| formula | symmetry | system | functional | theoretical smallest direct gap [eV] | measured |
|---|---|---|---|---|---|
| Cd3Se2Te | P3m1 | +3% biaxial strain in the (0001) plane | GW (G0W0 from PBE) | 0.660 | - |
| NaPF6 | Fm-3m | - | HSE06 | 9.641 | - |
| Mg2Hg3STe4 | Cm | on the lattice of Mg2Cd3STe4 | PBE | 0.246 | - |
| YScInN3 | P3m1 | - | GW (G0W0 from PBE) | 2.961 | - |
| Sn2ZnMgO6 | R3 | at the lattice parameters of MgZnGe2O6 | HSE06@PBE | 5.055 | - |
| PtZrSi | F-43m | - | GW (G0W0 from PBE) | 2.423 | - |
| ZnCd2S3 | I-4m2 | - | PBE0@PBE | 2.875 | - |
| 4H-SiC | - | under uniaxial strain of -2% in the [11-20] direction | HSE03 | 4.015 | unstrained SiC (3C, F-43m): smallest direct gap 6.0 eV (298 K) |
| Sn2CdMgO6 | R3 | - | PBEsol+D3 | 1.750 | - |
| Sc2GeSiO7 | Cm | (001) biaxial strain, ε = -1.6% | HSE06 | 6.784 | - |
| ordered Ga0.5Al0.5N | P3m1 | (0001) plane strained biaxially by +2%, remaining dimensions unchanged | GW (G0W0 from PBE) | 3.969 | - |
| 4H-SnSe2 | - | - | HSEsol | 1.087 | SnSe2 (CdI2 type (C6), P-3m1): smallest direct gap 1.62 eV (direct transition, optical absorption) |
| Ga4Te2SeS | P3m1 | - | PBE+D3(BJ) | 0.290 | - |
| HfCdO3 | R32 | - | HSE06@PBE | 4.224 | - |
| BaTiO3 | Amm2 | +2.4% biaxial strain in the (001) plane | PBEsol | 2.528 | unstrained BaTiO3 (P4mm): smallest direct gap 3.05 eV (298 K, optical absorption) |
| ferroelectric LiNbO3 | R3c | -1% uniaxial strain along [11-20] | HSE06@PBE | 5.467 | unstrained LiNbO3 (R3c): smallest direct gap 3.9 eV (single crystal, 298 K, direct transition) |
| Na2O | P63/mmc | at 0.5 GPa | PBE0+D4 | 3.646 | - |
| In3BN4 | P3m1 | - | r2SCAN | 0.393 | - |
| ordered Ge0.125Si0.875 | Cm | at a pressure of 2 GPa | PBEsol | 0.790 | - |
| InGaSe2 | P63mc | - | r²SCAN+rVV10 | 0.794 | - |
| Cd2CaP2 | P-3m1 | - | PBE+D3 | 1.003 | band gap 1.58 eV (powder, photoluminescence) |
| ZnSiO3 | R32 | +4.5% uniaxial strain along [11-20] | HSE06@PBE | 5.450 | - |
| Cd4SSe2Te | P3m1 | - | PBE0 | 1.607 | - |
| h-BN | - | (0001) biaxial strain, ε = +1.2% | vdW-DF-cx | 3.057 | BN (hexagonal layered, P63/mmc): smallest direct gap 6.36 eV (film, 300 K, photocurrent excitation spectroscopy) |